DFT results

* La3Cu2 (I4/mmm): r2SCAN largest atomic moment 0.18 μB, magnetisation 0.00 T, size of the spin polarisation at Fermi level 0.00 %, lead of parallel spins over the best other order -7 meV per magnetic atom
* diiron arsenide (#129): r2SCAN largest atomic moment 2.94 μB, magnetisation 0.00 T, size of the spin polarisation at Fermi level 0.00 %, lead of parallel spins over the best other order -5 meV per magnetic atom; vs lab value: ordered moment 1.28 μB (Cu2Sb type, for Fe, site M(I))
* LuMn₄Al₈ (#139): r2SCAN largest atomic moment 2.67 μB, magnetisation 0.00 T, size of the spin polarisation at Fermi level 0.00 %, lead of parallel spins over the best other order -30 meV per magnetic atom
* Ba₂LaMn₂O₇ (#139): r2SCAN largest atomic moment 2.93 μB, magnetisation 0.00 T, size of the spin polarisation at Fermi level 0.00 %, lead of parallel spins over the best other order -7 meV per magnetic atom
* Fe₃Ir₄ (#139): r2SCAN largest atomic moment 3.16 μB, magnetisation 0.00 T, size of the spin polarisation at Fermi level 0.00 %, lead of parallel spins over the best other order -213 meV per magnetic atom
* double perovskite La₂ZnRhO₆: r2SCAN (remark: the magnetic order is undecided) largest atomic moment 0.52 μB, magnetisation 0.09 T, lead of parallel spins over the best other order 1 meV per magnetic atom
* CaLaMnTaO6 (Pc): r2SCAN+U largest atomic moment 4.21 μB, magnetisation 0.00 T, lead of parallel spins over the best other order -5 meV per magnetic atom
* Fe₃GaSi₂ (#191): r2SCAN largest atomic moment 2.02 μB, magnetisation 0.00 T, size of the spin polarisation at Fermi level 0.00 %, lead of parallel spins over the best other order -44 meV per magnetic atom
* Li₇W₅O₁₆ (#1): r2SCAN+U+rVV10 largest atomic moment 0.58 μB, magnetisation 0.00 T
* Fe(SeO₃)F (#14): r2SCAN+U largest atomic moment 4.00 μB, magnetisation 0.00 T, lead of parallel spins over the best other order -31 meV per magnetic atom
* distrontium rhodate (#139): r2SCAN (remark: the magnetic order is undecided) largest atomic moment 0.60 μB, magnetisation 0.14 T, size of the spin polarisation at Fermi level 91 %, lead of parallel spins over the best other order 0.0 meV per magnetic atom
* NiUO₄ (#74): r2SCAN+U largest atomic moment 1.69 μB, magnetisation 0.00 T, lead of parallel spins over the best other order -3 meV per magnetic atom
* NaTiF₄ (#60): r2SCAN+U largest atomic moment 0.69 μB, magnetisation 0.00 T, lead of parallel spins over the best other order -6 meV per magnetic atom
* PrCoGe (#129): r2SCAN (remark: 4f moments left out) largest atomic moment 1.51 μB, magnetisation 0.00 T, size of the spin polarisation at Fermi level 0.00 %
* Ba₂Ti₂O₅ (#123): r2SCAN largest atomic moment 0.32 μB, magnetisation 0.00 T, size of the spin polarisation at Fermi level 0.00 %, lead of parallel spins over the best other order -14 meV per magnetic atom
* Gd2RhAl6Si4 (R-3m): r2SCAN (remark: the magnetic order is undecided) largest atomic moment 7.07 μB, magnetisation 0.66 T, size of the spin polarisation at Fermi level 14 %, lead of parallel spins over the best other order 2 meV per magnetic atom
* LiNbO3-type FeScO3 (R3c): r2SCAN+U largest atomic moment 3.91 μB, magnetisation 0.00 T, lead of parallel spins over the best other order -165 meV per magnetic atom; vs lab value: ordered moment 3.71 μB (for Fe, 5 K, neutron powder diffraction)
* Na₆Cu₉(PO₄)₈ (#2): r2SCAN+U (remark: the magnetic order is undecided) largest atomic moment 0.74 μB, magnetisation 0.02 T, lead of parallel spins over the best other order -6 meV per magnetic atom
* TaFe4Ir (P3m1): r2SCAN largest atomic moment 3.07 μB, magnetisation 1.50 T, size of the spin polarisation at Fermi level 19 %, lead of parallel spins over the best other order 95 meV per magnetic atom
* Li₄V₇O₁₂ (#12): r2SCAN+U largest atomic moment 2.08 μB, magnetisation 0.00 T, lead of parallel spins over the best other order -90 meV per magnetic atom
* Fe₂NiB (#62): r2SCAN largest atomic moment 2.51 μB, magnetisation 1.55 T, size of the spin polarisation at Fermi level 36 %, lead of parallel spins over the best other order 109 meV per magnetic atom
* MnOsGe (#12): r2SCAN largest atomic moment 3.62 μB, magnetisation 0.00 T, size of the spin polarisation at Fermi level 0.00 %, lead of parallel spins over the best other order -81 meV per magnetic atom
* HfTi2Sb (P42/mmc): r2SCAN (remark: the magnetic order is undecided) largest atomic moment 0.72 μB, magnetisation 0.35 T, size of the spin polarisation at Fermi level 1 %, lead of parallel spins over the best other order 0.0 meV per magnetic atom
* Mn4RuGa5 (P4/m): r2SCAN largest atomic moment 3.63 μB, magnetisation 0.00 T, size of the spin polarisation at Fermi level 0.00 %, lead of parallel spins over the best other order -47 meV per magnetic atom
* LaHg2 (P6/mmm): r2SCAN (remark: the magnetic order is undecided) largest atomic moment 0.12 μB, magnetisation 0.03 T, size of the spin polarisation at Fermi level 23 %, lead of parallel spins over the best other order -1 meV per magnetic atom
* Sc₂Mo (#63): r2SCAN largest atomic moment 0.87 μB, magnetisation 0.00 T, size of the spin polarisation at Fermi level 0.00 %, lead of parallel spins over the best other order -16 meV per magnetic atom
* GdTiTaO6 (P312): HSE06 (remark: the magnetic order is undecided) largest atomic moment 6.89 μB, magnetisation 0.71 T, lead of parallel spins over the best other order 0.0 meV per magnetic atom
* Sc₅HfC₄ (#12): r2SCAN largest atomic moment 0.09 μB, magnetisation 0.08 T, size of the spin polarisation at Fermi level 33 %
* Co₃Be₂B (#63): r2SCAN (remark: the magnetic order is undecided) largest atomic moment 1.78 μB, magnetisation 0.53 T, size of the spin polarisation at Fermi level 12 %, lead of parallel spins over the best other order 2 meV per magnetic atom
* kappa-phase Zr₉W₄Fe: r2SCAN largest atomic moment 1.49 μB, magnetisation 0.00 T, size of the spin polarisation at Fermi level 0.00 %, lead of parallel spins over the best other order -4 meV per magnetic atom
* Rb₄CuSi₂O₇ (#2): r2SCAN+U largest atomic moment 0.63 μB, magnetisation 0.00 T, lead of parallel spins over the best other order -1 meV per magnetic atom
* La₂Te (#62): r2SCAN largest atomic moment 0.37 μB, magnetisation 0.00 T, size of the spin polarisation at Fermi level 0.00 %, lead of parallel spins over the best other order -54 meV per magnetic atom